Calculated properties

Q: What does MACE-MPA-0+D3(BJ) (machine-learned potential) give for Ca2SiO4 [P21/c] (-4.5% uniaxial strain along [100])?
A: The volume per atom is 13.4 Å3/atom.
As measured, unstrained Ca2SiO4 (P21/c) has a volume of 12.36 Å³/atom (diffraction).

Task: estimate the DFT-PBEsol result for Ta$_{3}$Mo$_{5}$ [Pmmm].
Answer: volume per atom 16.0 Å3/atom

Task: estimate the PET-OMat-S (machine-learned potential) result for Co$_{3}$Pt$_{2}$Ni$_{3}$ [P4mm].
Answer: volume per atom 12.1 Å3/atom

Task: estimate the WC result for cubic CaTiO3 [Pm-3m].
Answer: volume per atom 11.4 Å3/atom
Experimentally, CaTiO3 (Pnma) has a volume of 11.18 Å³/atom (298 K, diffraction).

Q: What does PET-OMat-S (machine-learned potential) give for Si5Ge3Sn2 [R3m] (-1.5% biaxial strain in the (0001) plane)?
A: The volume per atom is 23.7 Å3/atom.

Task: estimate the DFT-PBEsol result for SrMnCO2 [Pmmm] (+1% uniaxial strain along [100]).
Answer: volume per atom 11.4 Å3/atom

Q: What does DFT-PBEsol give for ordered Hg$_{0.5}$Zn$_{0.5}$S [R3m]?
A: The volume per atom is 22.2 Å3/atom.

Task: estimate the rev-vdW-DF2 result for PtS$_{2}$ [P-3m1].
Answer: volume per atom 18.6 Å3/atom
Measurements on it find a volume of 18.26 Å³/atom (diffraction).

Task: estimate the DFT (LDA) result for Ba$_{2}$ZrTiO$_{6}$ [Fm-3m] (+0.5% biaxial strain in the (001) plane).
Answer: volume per atom 13.3 Å3/atom

Q: What does DFT-PBE give for Tl$_{3}$AsSe$_{2}$S [Cm] (+1.6% uniaxial strain along [001])?
A: The volume per atom is 31.3 Å3/atom.

Q: What does DFT-PBE give for rhombohedral BaTiO3 [R3m] (-3% biaxial strain in the (0001) plane)?
A: The volume per atom is 13.0 Å3/atom.
In the lab, unstrained BaTiO3 (R3m) shows a volume of 12.84 Å³/atom (diffraction).

Task: estimate the PET-MAD-S 1.6 (machine-learned potential) result for ordered PbS$_{0.5}$Te$_{0.5}$ [Pm].
Answer: volume per atom 33.1 Å3/atom

Task: estimate the DFT-PBEsol result for SrCaTi$_{2}$O$_{6}$ [P4mm].
Answer: volume per atom 11.7 Å3/atom

Q: What does vdW-DF-C09 give for AgWK$_2$Br$_6$ [Fm-3m, no. 225] (at 2 GPa)?
A: The volume per atom is 27.8 Å3/atom.

Task: estimate the GFN1-xTB (tight binding) result for rock-salt InAs [Fm-3m] (+1.6% biaxial strain in the (111) plane).
Answer: volume per atom 19.4 Å3/atom
In experiments on unstrained InAs (F-43m), the volume is 27.79 Å³/atom (diffraction).

Task: estimate the MACE-MPA-0 (machine-learned potential) result for Zn$_{4}$HfSiO$_{8}$ [I-4].
Answer: volume per atom 12.9 Å3/atom

Task: estimate the DFT-PBEsol result for ordered PbGe$_{0.25}$Sn$_{0.75}$ [P2] (-2% uniaxial strain along [001]).
Answer: volume per atom 35.8 Å3/atom

Q: What does DFT-PBEsol give for SrAg4PSb [R3m] (-2% biaxial strain in the (0001) plane)?
A: The volume per atom is 20.3 Å3/atom.

Q: What does DFT-PBE give for Ni$_{9}$Ga$_{3}$C [P4/mmm] (-1.5% biaxial strain in the (001) plane)?
A: The volume per atom is 11.2 Å3/atom.

Task: estimate the PET-OMat-S (machine-learned potential) result for SnSi2C3 [P3m1].
Answer: volume per atom 12.4 Å3/atom

Q: What does CHGNet 0.3.0 (machine-learned potential) give for CsHfF$_{3}$ [Pm-3m]?
A: The volume per atom is 18.2 Å3/atom.

Q: What does PBE+U give for Li$_{2}$NiTa$_{2}$O$_{7}$ [Cmcm]?
A: The volume per atom is 11.4 Å3/atom.

Q: What does DFT-PBE give for Li5NCl2 [R-3m] (at 12 GPa)?
A: The volume per atom is 11.4 Å3/atom.

Q: What does DFT-PBE give for Ag$_{3}$Cu$_{3}$Sn$_{2}$ [Amm2]?
A: The volume per atom is 17.2 Å3/atom.